* orthorhombic ammonia borane (NH6B): DFT-PBE atomic volume 9.1 Å³/atom [experiment: volume = 8.22 Å³/atom (200 K, diffraction)]
* AgTe3 [#229]: DFT (r2SCAN) atomic volume 28.6 Å³/atom [experiment: AgTe3 (R3m): volume = 28.44 Å³/atom (diffraction)]